First-principles data

r²SCAN predicts that corundum-type Lu2S3 has a mean electronic dielectric constant ε_∞ of 5.790, an orientationally averaged refractive index in the long-wavelength limit of 2.406 and a Δn (n_e − n_o) of -0.015. r²SCAN gives Au2Ag [P-3m1] an average volume per atom of 17.5 A^3/atom. DFT-LDA predicts that a neutral Ge vacancy (site 1 of 5) in Si6Ge5Sn [P3m1] (36-atom cell, from the pure elements) (remark: doubtful: it includes the strain energy of another functional's geometry) has a defect formation energy of 2.80 eV. GGA-PBE gives a neutral Sc vacancy (site 1 of 2) in Sc2InAl3N6 [Amm2] (24-atom cell) an average outward displacement of the defect's nearest neighbors of 0.074 angstrom and a largest displacement of a host atom of 0.216 angstrom. HSE06@PBE predicts that a (110)-oriented slab of Y2Si2O7 (approx. thickness 11 Å, S instead of the outermost O) has a calculated band gap E_g of 5.42 eV. DFT-LDA gives CdZnTe2 [P3m1] a formation energy of -0.37 eV atom⁻¹. WC predicts that a (100)-oriented AlB2N3 surface [#119] (8.1 Å slab) has an ionization potential of 5.45 eV. GGA-PBEsol predicts that GaInO3 [#155] has a formation energy of -1.74 eV atom⁻¹. GGA-PBEsol predicts that the Mn_Na defect in NaGaS2 [#122] (substitution level 1/8) has a total spin moment m_s of the cell of 4.074 μB and a largest on-site spin moment of 3.733 μB. DFT-LDA gives Hf2TiCN2 [#44] a D(E) averaged from about 0.2 eV below to about 0.2 eV above E_F of 0.321 states/eV per atom. Experimentally, Ag (Fm-3m) has a mean surface energy of 1.14 J/m² (crystal-vapor). SCC-DFTB (tight binding) predicts that a (0001)-oriented 4H hexagonal Ag surface (11.8 Å slab) has a surface energy σ of 1.07 J/m2. GGA-PBE gives the P_Si defect in Ge2SiC [#160] (substitution level 1/7) (remark: doubtful: it includes the strain energy of another functional's geometry) a substitution energy E_sub of -0.26 eV. rSCAN gives Mg2Sc2InGaC4 [I-42m] (remark: doubtful: the cell and its end members may not have kept one structure) a MgScInC2–MgScGaC2 mixing energy (P-4m2 endmembers as reference) of 5.741 meV atom⁻¹. PW91 gives a (001)-oriented slab of Sc2InN3 (≈10-Å-thick layer, film plane {110} in the underlying cubic frame) a conduction band minimum below the vacuum level of 3.12 eV. Experiment gives SnO (P4/nmm) an electron affinity of 3.8 eV (printed film about 4 nm thick, UPS). r2SCAN+D3(BJ) predicts that a sheet of α-SnO [P4/nmm] (3 layers) has a conduction band minimum below the vacuum level of 3.78 eV. GGA-PBE predicts that a (001)-oriented epsilon-Ti2N surface (6.0 Å slab) has a D(E) averaged from about 0.2 eV below to about 0.2 eV above E_F of 1.013 states/eV per atom. GGA-PBEsol predicts that the Ni_Pt defect (next to 8 Co, 2 Pd and 2 Pt) in Co4Pt3Pd [#65] (doped with 16.7% nickel) has a D(E) averaged from about 0.4 eV below to about 0.4 eV above E_F of 1.194 states/eV per atom, a spin polarization P close to the Fermi level of -62.77 %, a total spin moment m_s of the cell of 17.91 μB and a largest on-site spin moment of 1.825 μB. DFT-LDA predicts that the V_P^{0} defect (site 6 of 7) in GaAl6P7 [#8] (relative to the pure elements, supercell of 42 atoms) (remark: doubtful: it includes the strain energy of another functional's geometry) has a defect formation energy of 4.24 eV. GGA-PBE gives the C_N defect in ZrNbN2 [#187] (substitution level 1/18) a substitution energy E_sub of 1.26 eV. GGA-PBEsol predicts that HfSnSi2O8 [#119] has a compression modulus of 217 GPa. GGA-PBEsol gives In2Ga3N5 [C2] a unit-cell parameter a of 10.41 angstrom, a cell length b of 4.699 angstrom and a unit-cell parameter c of 7.375 angstrom. GGA-PBEsol predicts that the V_Si^{0} defect (next to 6 Co, 1 Pd and 6 Si) in Co3PdSi4 [#146] (periodic cell with 32 atoms) has an average outward displacement of the defect's nearest neighbors of -0.010 angstrom and a largest displacement of a host atom of 0.166 angstrom. GGA-PBE predicts that a (110)-oriented ordered Hf0.2Zr0.4Ti0.4N surface [#139] (8.9 Å slab) has a calculated band gap E_g of 0.00 eV. GGA-PBE predicts that a (111)-oriented RhAl3 surface [#221] (11.1 Å slab) has a D(E) averaged from about 0.2 eV below to about 0.2 eV above E_F of 0.320 states/eV per atom. LAK gives Mg3SSe2 [#164] (remark: doubtful: it includes the strain energy of another functional's geometry) a formation energy of -1.41 eV atom⁻¹. BLYP predicts that a (100)-oriented Au3In surface [#59] (9.4 Å slab) (remark: doubtful: it includes the strain energy of another functional's geometry) has a surface energy σ of -0.07 J/m2. GGA-PBE gives the (100) surface of TaNbTe8 [P422] (6.5 Å film) a work function φ of 4.55 eV. GGA-PBEsol gives ordered Sn0.5Ge0.5 [#53] a calculated band gap E_g of 0.00 eV. When ScN (Fm-3m) is measured, the band gap is 1.2 eV (rock salt, ARPES). HSE03 predicts that cubic ScN has a calculated band gap E_g of 0.75 eV. GGA-PBE predicts that NaLiCO3 [C2/m] has a mean electronic dielectric constant ε_∞ of 2.341 and an orientationally averaged refractive index in the long-wavelength limit of 1.530. GGA-PBEsol gives a (0001)-oriented ilmenite-type MgGeO3 surface [#148] (13.8 Å slab) an average nearest-neighbor distance of 1.906 angstrom, a height difference between the highest and lowest nuclei in the film of 12.01 angstrom and a separation of the closest pair of atoms of 1.857 angstrom. PET-OMat-S (machine-learned potential) predicts that RhPd [#166] has a formation energy of 0.02 eV atom⁻¹.